We ran DFT-r2SCAN on triclinic Cu₅Si₂S (space group No. 2) and found that its volume is 14 Å³/atom. We ran DFT-r2SCAN on Y3FeNi (space group C2/m) and found that its largest atomic moment is 2.45 μB and its lead of parallel spins over the best other order is -9.9 meV per magnetic atom. When LaLuV2O6 (space group P21) is calculated with r2SCAN+U, the density is 7.31 g/cm³ and the energy above competing phases is 24 meV/atom. When trigonal Cr₂TeO₆ (space group No. 162) is calculated with r2SCAN+rVV10, the calculated band gap is 1.3 eV. When rhombohedral Nb₂VMn₃(123̄2) (space group No. 166) is calculated with DFT-r2SCAN, the surface energy is 2.5 J/m2. We ran DFT-r2SCAN on orthorhombic Ca₂PN₃ (space group No. 64) and found that its density is 3.38 g/cm³, its energy above competing phases is -228 meV/atom and its cohesive energy is 4.98 eV/atom. When rutile manganous fluoride is calculated with DFT-HSE06, the calculated least direct gap is 4.85 eV, the density is 3.88 g/cm³ and the energy above competing phases is -235 meV/atom. Experiment gives MnF2 (P42/mnm) a band gap of 9.0 eV (rutile) and a density of 3.98 g/cm³ (given as specific gravity). When cubic Nb₆VGe(1 1 1) (space group No. 200) is calculated with DFT-r2SCAN, the work function is 3.6 eV. We ran r2SCAN+U on tetragonal TiTcO₄ (space group No. 113) and found that its energy of formation is -2.5 eV/atom. We ran DFT-r2SCAN on monoclinic Ti₂CrSn₄ (space group No. 12) and found that its largest atomic moment is 3.33 μB, its magnetisation is 0.01 T, its size of the spin polarisation at Fermi level is 0.00 % and its lead of parallel spins over the best other order is -90 meV per magnetic atom. We ran DFT-PBEsol on cubic ScZr₄Ti₃Fe₁₆ (space group No. 215) and found that its bulk modulus is 175 GPa. We ran DFT-r2SCAN on HfRuPo (space group F-43m) and found that its net moment is 0.0 μB/atom. We ran DFT-r2SCAN on triclinic TiW₃Si₂ (space group No. 1) and found that its net moment is 0.0 μB/atom. We ran DFT-r2SCAN on tetragonal LuMoGe (space group No. 129) and found that its energy of formation is -0.5 eV/atom. We ran r2SCAN+U on rhombohedral Al₂RuVO₆ (space group No. 155) and found that its largest atomic moment is 1.50 μB, its magnetisation is 0.00 T and its lead of parallel spins over the best other order is -2 meV per magnetic atom. We ran r2SCAN+rVV10 on α-magnesium silver antimonide and found that its energy of formation is -0.3 eV/atom. We ran DFT-r2SCAN on tetragonal Be₂CO₄ (space group No. 122) and found that its calculated band gap is 6.8 eV. We ran DFT-r2SCAN on zinc-blende BP (space group F-43m) and found that its density is 2.97 g/cm³ and its cohesive energy is 5.27 eV/atom. Experimentally, it has a density of 2.94 g/cm³ (zincblende) and a cohesive energy of 984 kJ/mol (heats of formation). We ran r2SCAN+rVV10 on monoclinic CsV₃Se₃ (space group No. 11) and found that its twist of the spin spiral is 285 ° per nm, its period of the spin spiral is 13 Å and its angle from collinear of the spiral's nearest spins that turn is 63 °. We ran DFT-r2SCAN on 1T-palladium ditelluride and found that its highest vibration at Γ, without the longitudinal shift is 179 cm⁻¹. We ran DFT-r2SCAN on triclinic PtSi₂O₆ (space group No. 2) and found that its density is 4.68 g/cm³, its energy above competing phases is 40 meV/atom and its cohesive energy is 5.74 eV/atom. We ran r2SCAN+rVV10 on orthorhombic tellurium disulfide (space group No. 18) and found that its bulk modulus is 17 GPa. When monoclinic CaAlO₂ (space group No. 14) is calculated with DFT-r2SCAN, the density is 3.10 g/cm³, the energy above competing phases is 153 meV/atom, the cohesive energy is 5.71 eV/atom and the states at Fermi level is 0.05 per eV per atom. When AlB2-type TiB2 (space group P6/mmm) is calculated with DFT-r2SCAN, the energy of formation is -1.1 eV/atom. When it is measured, the formation enthalpy is -298.9 kJ/mol (SHS calorimetry). We ran DFT-r2SCAN on trigonal LiLa₃HfTiO₉ (space group No. 158) and found that its calculated band gap is 3.9 eV. We ran r2SCAN+DMFT at 600 K, paramagnetic on rhombohedral dimolybdenum trioxide (space group No. 167) (double counting: following, bands: r2scan, kelvin: 600) and found that its paramagnet's gap by DMFT is 0.0 eV and its mass enhancement by DMFT is 1.13. When the (111) surface of Mg2SiO4 (space group Pbam) is calculated with DFT-r2SCAN, the surface energy is 1.1 J/m2. We ran r2SCAN+rVV10 on Cu2Sb (space group P4/nmm) (no spin) and found that its calculated band gap is 0.0 eV. In experiments on Cu2Sb (P4/nmm), the band gap is 0 eV (a metal, no gap). When orthorhombic Ti₂AsF (space group No. 63) is calculated with r2SCAN+rVV10 (remark: the magnetic order is undecided), the largest atomic moment is 0.94 μB, the magnetisation is 0.00 T and the size of the spin polarisation at Fermi level is 0.00 %. We ran DFT-r2SCAN on orthorhombic chromium monoboride (space group No. 62) and found that its bulk modulus is 203 GPa. In the lab, CrB (Cmcm) shows a bulk modulus of 269 GPa (powder, X-ray diffraction under hydrostatic compression). When orthorhombic Ta₂VO₆ (space group No. 60) is calculated with DFT-r2SCAN, the shear modulus is 77 GPa and the Young's modulus is 199 GPa. When hexagonal ScZrFe₃Ge(202̄3) (space group No. 186) is calculated with DFT-r2SCAN, the surface energy is 2.1 J/m2.